Computed values

CaWO4 [I41/a]; DFT (r2SCAN); static relative permittivity: 10.3; vs expt.: static permittivity 10 (ceramic, microwave frequency)
Cd2 Hg2 Mg1 Se5 [#119], -3.6% uniaxial strain along [110]; DFT (PBEsol); strain energy per atom: 2.557 meV per atom; σ (uniaxial, tension positive): -0.757 GPa
hexagonal La₂O₃ [#164]; hybrid DFT (HSE06); cell volume per atom: 16.3 Å³/atom; vs expt.: La2O3 (Ia-3): volume 18.62 Å³/atom (diffraction)
Ca2 Mg1 Y1 [#99]; DFT (PBEsol); lowest optical-branch frequency at the BZ center (negative for an imaginary mode): 106.3 cm-1; ab-plane electron-phonon resistivity at 300 K: 90.84 micro-ohm cm; phonon resistivity ρph parallel to c at T = 300 K: 90.30 micro-ohm cm; electron-phonon interaction constant lambda: 0.593; electron MFP at 300 K: 2.574 nm
Mg2 Rh1 [#15]; DFT-LDA; N(E) within ~0.2 eV of EF: 0.446 states/eV per atom
Ag1 Au1 Sc1 [#107], -1% uniaxial strain along [110]; DFT (r2SCAN) (remark: without LO-TO splitting); ω_max(Γ): 218 cm-1
Ge1 Sc1 Te1 [#129]; optB88-vdW; cell volume per atom: 23.0 Å³/atom
Ga1 In1 Li2 O4 [#82]; PET-OMat-S+D3(BJ) (machine-learned potential); cell volume per atom: 11.9 Å³/atom
Mo3 Nb2 Ta1 [#123]; DFT (r2SCAN); N(E) within ~0.2 eV of EF: 0.598 states/eV per atom; ħω_p (directional average): 7.809 eV; in-plane Drude plasma frequency: 8.030 eV; Drude plasma frequency for light polarized along c: 7.348 eV; mean ρ0 × λ over crystal directions: 7.117 10⁻¹⁶ Ω m²; bulk resistivity × MFP, basal plane: 6.780 10⁻¹⁶ Ω m²
La2 Ni1 Sb1 [#38]; MACE-MPA-0 (machine-learned potential); cell volume per atom: 28.0 Å³/atom
As1 In4 Sb3 [#115]; PET-OMAD-S (machine-learned potential); incompressibility: 43 GPa
Al5 As2 P3 [#44]; DFT (PBEsol); incompressibility: 81 GPa
Ag1 H1 S1 [#39], -1.5% biaxial strain in the (100) plane; DFT-LDA (remark: doubtful: it relaxed to a cell whose proportions differ from the given one's by over 8%); calculated band gap Eg: 1.71 eV
B2 ZrCo; rev-vdW-DF2+SOC (remark: not the ground state); calculated band gap Eg: 0.00 eV
Ga2 Ge1 Se2 Sn1 [#8]; DFT-LDA (remark: doubtful: it includes the strain energy of another functional's geometry); GaGeSe–GaSnSe mixing energy (R-3m endmembers as reference): -1.078 meV per atom
As3 Ga2 In1 [#156]; r2SCAN+D3(BJ)-ATM+SOC; cell volume per atom: 24.3 Å³/atom